First-principles data

Calculations on AgC₂Pd (P6₃/mmc) with MS1 yield an atomic volume of 12.6 Å3/atom. With DFT-PBEsol, we obtain for InN₃W (R3c) (on the lattice of YWN3) a static ε_r of 52.3. Calculations on AgB₂CuS₂Se₂ (C2) with SG4 yield a mean electronic dielectric constant ε_∞ of 9.159 and a directionally averaged long-wavelength refractive index of 3.026. Calculations on BaCuSi (P6̄m2) with DFT-PBEsol yield a N(E) within ~0.2 eV of E_F of 0.769 states/eV per atom, a mean carrier speed at the Fermi energy of 3.732 10⁵ m/s, a direction-averaged Drude plasma frequency of 4.288 eV, an ab-plane unscreened plasma frequency of 5.147 eV, a Drude plasma frequency for light polarized along c of 1.481 eV and a ρ × λ (directional average) of 15.63 10⁻¹⁶ Ω m². Calculations on Cd₂MgS₆Zn₃ (P1) with DFT-PBEsol yield an atomic volume of 21.4 Å3/atom. Calculations on ordered Hf₀.₂₅Zr₀.₇₅TaN (I4mm) with r²SCAN+SOC yield a ΔE_f of -1.26 eV per atom. Calculations on Al₃La₃RhSn₂ (P6̄2m) with DFT-PBEsol yield a N(E) within ~0.2 eV of E_F of 0.392 states/eV per atom, a G_Hill of 45.45 GPa, a Young's modulus (Voigt–Reuss–Hill average) of 113.4 GPa, a C11 of 111.6 GPa, a C12 of 44.17 GPa and a C13 of 57.20 GPa. With hybrid DFT (HSE06), we obtain for TaVCrRu (P4mm) a lowest Γ-point phonon frequency excluding acoustic modes (imaginary reported as negative) of 139.8 cm^-1. Calculations on CdF₆Sn (Fm3̄m) with PET-MAD-S 1.6 (machine-learned potential) yield an atomic volume of 18.3 Å3/atom. Experiment gives CdF6Sn (R-3) a volume of 15.06 Å³/atom (diffraction). Calculations on Ba₄BiCl₅ (Immm) with vdW-DF-C09 yield an atomic volume of 36.8 Å3/atom. With SCAN, we obtain for CdSe (cadmium selenide) (P4₂/mnm) (+2.4% shear strain between [110] and [001]) an E_strain of 0.122 meV/atom and a tangential stress of 0.272 GPa. Calculations on AgSnTi₆ (P6̄m2) with DFT-PBEsol (remark: doubtful: the average over energy may be far from the value at the Fermi level itself, and can even change the other way) yield a N(E) within ~0.2 eV of E_F of 1.209 states/eV per atom.